tetragonal silver mercury gold iodide (AgHgAuI₄) (I4̄) by r2SCAN+rVV10 => formation energy -0.17 eV/atom
orthorhombic thallium fluoride (Cmcm) by r2SCAN+rVV10 => formation energy -1.87 eV/atom [expt.: TlF (Pbcm): formation enthalpy -324.7 kJ/mol (298 K)]
antiperovskite La₃PbC by r²SCAN => formation energy -0.56 eV/atom
GeSb2Se4 (R-3m) by r²SCAN => formation energy -0.23 eV/atom
Ca2HgN (Cmcm) by r²SCAN => formation energy -0.83 eV/atom
tetragonal bismuth protactinium oxide (BiPaO₄) (I4₁/amd) by PBEsol => formation energy -2.71 eV/atom
orthorhombic Na₂AgBi intermetallic (Cmcm) by r2SCAN+rVV10 => formation energy -0.34 eV/atom
monoclinic Zn₂SeCl₂ (C2) by r2SCAN+rVV10 => formation energy -1.17 eV/atom
trigonal KGeSiH (P3̄m1) by r²SCAN => formation energy -0.19 eV/atom
GaGe2Sb (R3m) by r²SCAN => formation energy -0.06 eV/atom
orthorhombic strontium calcium rhodium silicide (SrCaRh₂Si₄) (Amm2) by r²SCAN => formation energy -0.74 eV/atom
K3AlSb2O6 (P-3m1) by r²SCAN => formation energy -1.93 eV/atom
hexagonal potassium tin arsenide (KSnAs) (P6₃mc) by r2SCAN+rVV10 => formation energy -0.48 eV/atom
orthorhombic palladium disulfide (Pbca) by r2SCAN+rVV10 => formation energy -0.34 eV/atom [expt.: formation enthalpy -18.7 kcal/mol (298 K)]
orthorhombic erbium molybdenum carbide (ErMoC₂) (Pnma) by r²SCAN => formation energy -0.42 eV/atom
rhombohedral strontium thallium phosphide (SrTl₂P₂) (R3̄m) by r²SCAN => formation energy -0.48 eV/atom
orthorhombic NaGeNS (Pmn2₁) by r2SCAN+rVV10 => formation energy -0.64 eV/atom
monoclinic barium bismuthate (C2/m) by r²SCAN => formation energy -2.00 eV/atom
CaAs2O6 (P-31m) by r²SCAN => formation energy -1.94 eV/atom
hexagonal titanium monohydride (P6₃/mmc) by r²SCAN => formation energy -0.31 eV/atom
rhombohedral lanthanum indium oxide (LaIn₃O₆) (R3̄) by HSE06 => formation energy -2.06 eV/atom
YAl2 (P63/mmc) by PBEsol => formation energy -0.54 eV/atom [expt.: YAl2 (Fd-3m): formation enthalpy -151 kJ/mol (298 K)]
cubic lithium calcium fluoride (LiCaF₃) (Pm3̄m) by r²SCAN => formation energy -3.66 eV/atom
pyrochlore calcium pyroniobate by r²SCAN => formation energy -3.16 eV/atom [expt.: Ca2Nb2O7 (P21): formation enthalpy -3346 kJ/mol (298.15 K)]